Crystal & Space group & Case & Functional & Remark & Result & measured \\
\hline
Cs2SrMnBr6 & P-3m1 & (10-10) surface, 6.7 Å film & WC & - & EA 2.7 eV & - \\
Sr6In2NF & Fm-3m & Ga substituting for In, 1 in 8 & r2SCAN & - & energy of substitution 0.6 eV & - \\
Zr2VCu3 & R-3m & - & PBEsol & - & calculated band gap 0.0 eV & - \\
CaAgGe2 & P2_1/m & (0 1 0) surface, 8.5 Å film & r2SCAN & - & calculated band gap 0.0 eV & - \\
Os2O2Br3Cl & C2 & - & rev-vdW-DF2 & - & formation energy referenced to the Immm phases of OsOCl2 and OsOBr2 2.260 meV/atom & - \\
Sr2Pb & Pnma & (0 0 1) surface, 5.0 Å film & LDA & doubtful: it includes the strain energy of another functional's geometry & E_surf 0.7 J m-2 & - \\
SrPdMnGe2 & I-4m2 & (1 0 0) surface, 6.4 Å film & r2SCAN & - & magnetic moment per atom 0.7 Bohr magnetons per atom & - \\
layered lithium chromium oxide & - & - & LDA & not the ground state & max. atomic spin moment ms 2.571 Bohr magnetons & ordered moment 2.68 μB (for Cr, give or take 0.13) \\
Ti3Ni & - & (001) film, about 8 Å thick, with Cu for the outermost Ni & r2SCAN & - & density of states within about 0.2 eV of the Fermi energy 1.406 states/eV per atom & - \\
NaBC & P6_3/mmc & Sr_Na, 12.5% Sr & mTASK & - & max. atomic spin moment ms 0.134 Bohr magnetons & - \\
BaCoO2 & P3121 & - & PBEsol & - & V/N 16 Å3/atom & volume 16.62 Å³/atom (diffraction) \\
InAuNiSn & C2/m & (0 1 0) surface, 4.1 Å film & PBEsol & - & density of states within about 0.2 eV of the Fermi energy 0.552 states/eV per atom & - \\
CaHOF & Pmn21 & (100) surface, 7.0 Å film & PBEsol & - & E_surf 0.8 J m-2 & - \\
V4GaC2 & Cmcm & - & PBEsol & - & density of states within about 0.4 eV of the Fermi energy 0.636 states/eV per atom & - \\
Mg3YNi8 & R3m & - & HSE06 & - & density of states within about 0.4 eV of the Fermi energy 0.571 states/eV per atom & - \\
LaIr2SnSb & Cmme & - & optB88-vdW & - & density of states within about 0.4 eV of the Fermi energy 0.632 states/eV per atom & - \\
Y2ScGa6 & P6/mmm & (10-10) surface, 19.0 Å film & HSE06 & - & density of states within about 0.2 eV of the Fermi energy 0.392 states/eV per atom & - \\
AgCd2AlS4 & I-42m & (1 0 0) surface, 11.5 Å film & HSE03 & - & calculated band gap 2.0 eV & - \\
Nb5C4N & R-3m & - & PBEsol & - & density of states within about 0.4 eV of the Fermi energy 0.382 states/eV per atom & - \\
Sc3Rh4Ga & R-3m & Cu_Rh (8-fold site), 1 in 16 & HSE06 & - & energy of substitution 2.3 eV & - \\
MgZnCd2O4 & Pmmm & - & SevenNet-0 (machine-learned potential) & - & maximum phonon frequency at Γ (simulation cell) 498.2 cm-1 & - \\
Na2HgSnSe4 & I-4 & (100) surface, 13.5 Å film & PBEsol & - & EA 4.2 eV & - \\
Li2PdBr6 & P-31m & nanosheet, 4 layers & SevenNet-l3i5+D3(BJ) (machine-learned potential) & - & cleaving energy 0.2 J m-2 & - \\
Ge2Si5C & P3m1 & - & AM05 & - & density of states within about 0.4 eV of the Fermi energy 0.086 states/eV per atom & - \\